First-principles data

tungsten sulfoselenide (WSeS) (space group No. 12), neutral Se self-interstitial (Se_i), 24 atoms per supercell
functional: LDA
theoretical largest energy gap near the Fermi level: 0.581 eV
theoretical E_LUMO − E_HOMO: 0.581 eV
experiment: WSeS (P3m1): optical gap = 1.89 eV (film, 1 layer, 4 K, reflectance contrast and photoluminescence)

Li2ClF (space group P4/mmm), (110) surface, 4.8 Å film
functional: PBEsol
remark: doubtful: the cells may differ in a second way, such as a distortion that only some of them made, so their differences needn't come from the stated change
electron affinity χ: 1.38 eV

chalcopyrite ZnSnAs2 (space group I-42d), (110) surface, 4.1 Å film
functional: rSCAN
electron affinity χ: 4.28 eV

MnFe2Ni (space group No. 123)
functional: LDA
remark: doubtful; without LO-TO splitting
highest phonon wavenumber at q = 0 (without LO–TO splitting): 271 cm-1